Calculated properties

1. RhCuAl$_{2}$ in P4/mmm, no. 123: PET-OMat-S (machine-learned potential) (remark: without LO-TO splitting) highest phonon wavenumber at q = 0 (without LO–TO splitting) 345 cm^-1
2. WMoC in I-4m2: DFT (PBEsol) (remark: without LO-TO splitting) highest phonon wavenumber at q = 0 (without LO–TO splitting) 766 cm^-1
3. hcp rhenium, +2.4% (0001) biaxial strain: EAM (force field) (remark: without LO-TO splitting) highest phonon wavenumber at q = 0 (without LO–TO splitting) 249 cm^-1
4. CaGaSnH in P3m1, no. 156: PET-OMAD-S (machine-learned potential) (remark: without LO-TO splitting) highest phonon wavenumber at q = 0 (without LO–TO splitting) 1248 cm^-1
5. 6H-silicon carbide in P6$_{3}$mc, no. 186, +1.6% uniaxial deformation along [0001]: DFT (PBEsol) (remark: without LO-TO splitting) highest phonon wavenumber at q = 0 (without LO–TO splitting) 906 cm^-1; vs experiment: unstrained SiC (3-layer polytype, F-43m): highest zone-centre phonon 795 cm⁻¹ (Raman)
6. HfNbC$_{2}$ in I4$_{1}$/amd, no. 141: PET-OMAD-S (machine-learned potential) (remark: without LO-TO splitting) highest phonon wavenumber at q = 0 (without LO–TO splitting) 610 cm^-1
7. HfNbN$_{2}$ in P$\bar{6}$m2, no. 187: SevenNet-0 (machine-learned potential) (remark: without LO-TO splitting) highest phonon wavenumber at q = 0 (without LO–TO splitting) 619 cm^-1
8. LiMgPdCd in F-43m: DFT (PBE) (remark: without LO-TO splitting) highest phonon wavenumber at q = 0 (without LO–TO splitting) 338 cm^-1
9. delafossite AgRhO$_{2}$ in R$\bar{3}$m, no. 166: MACE-MPA-0 (machine-learned potential) (remark: without LO-TO splitting) highest phonon wavenumber at q = 0 (without LO–TO splitting) 522 cm^-1
10. rock-salt rubidium fluoride: PET-OMAD-S (machine-learned potential) (remark: without LO-TO splitting) highest phonon wavenumber at q = 0 (without LO–TO splitting) 146 cm^-1; vs experiment: highest zone-centre phonon 156 cm⁻¹ (far-infrared reflection)
11. Cu$_{2}$AgSn in P$\bar{6}$m2, no. 187: PET-OMat-S (machine-learned potential) (remark: without LO-TO splitting) highest phonon wavenumber at q = 0 (without LO–TO splitting) 229 cm^-1
12. HgAl$_{2}$Te$_{4}$ in I$\bar{4}$, no. 82: DFT (PBEsol) (remark: without LO-TO splitting) highest phonon wavenumber at q = 0 (without LO–TO splitting) 327 cm^-1
13. antifluorite lithium telluride in Fm$\bar{3}$m, no. 225, -1.2% uniaxial deformation along [111]: DFT (PBEsol) (remark: without LO-TO splitting) highest phonon wavenumber at q = 0 (without LO–TO splitting) 313 cm^-1
14. L12 LaPd$_{3}$ in Pm$\bar{3}$m, no. 221: r2SCAN meta-GGA (remark: without LO-TO splitting) highest phonon wavenumber at q = 0 (without LO–TO splitting) 150 cm^-1
15. half-Heusler LuPdSb in F-43m: PET-OMat-S (machine-learned potential) (remark: without LO-TO splitting) highest phonon wavenumber at q = 0 (without LO–TO splitting) 149 cm^-1
16. GaAl$_{2}$As$_{2}$Sb in I$\bar{4}$m2, no. 119: PET-OMat-S (machine-learned potential) (remark: without LO-TO splitting) highest phonon wavenumber at q = 0 (without LO–TO splitting) 353 cm^-1
17. hcp yttrium, +0.5% (0001) biaxial strain: MEAM (force field) (remark: without LO-TO splitting) highest phonon wavenumber at q = 0 (without LO–TO splitting) 138 cm^-1
18. rock-salt sodium chloride in Fm$\bar{3}$m, no. 225, under an applied pressure of 4 GPa: DFT (PBEsol) (remark: doubtful; without LO-TO splitting) highest phonon wavenumber at q = 0 (without LO–TO splitting) 223 cm^-1; vs experiment: NaCl (Fm-3m): highest zone-centre phonon 164 cm⁻¹ (film, far-infrared transmission)
19. rock-salt sodium iodide, under an applied pressure of 2 GPa: DFT (PBE) (remark: without LO-TO splitting) highest phonon wavenumber at q = 0 (without LO–TO splitting) 136 cm^-1; vs experiment: NaI (Fm-3m): highest zone-centre phonon 115 cm⁻¹ (film, far-infrared transmission)
20. PbSnSe$_{2}$ in R$\bar{3}$m, no. 166: DFT (PBEsol) (remark: without LO-TO splitting) highest phonon wavenumber at q = 0 (without LO–TO splitting) 142 cm^-1
21. HfPt2Sn in Fm-3m: DFT (PBEsol) (remark: without LO-TO splitting) highest phonon wavenumber at q = 0 (without LO–TO splitting) 142 cm^-1
22. ordered Mg$_{0.5}$Zn$_{0.5}$Se in R3m, no. 160: DFT (PBE) (remark: without LO-TO splitting) highest phonon wavenumber at q = 0 (without LO–TO splitting) 283 cm^-1
23. TaWTi$_{2}$ in F$\bar{4}$3m, no. 216: DFT (PBEsol) (remark: without LO-TO splitting) highest phonon wavenumber at q = 0 (without LO–TO splitting) 217 cm^-1
24. rock-salt PbTe in Fm-3m, at 1 GPa: DFT (PBEsol) (remark: without LO-TO splitting) highest phonon wavenumber at q = 0 (without LO–TO splitting) 52 cm^-1; vs experiment: PbTe (rocksalt, Fm-3m) at ambient pressure: highest zone-centre phonon 25.81 cm⁻¹ (single crystal, 100 K, inelastic neutron scattering)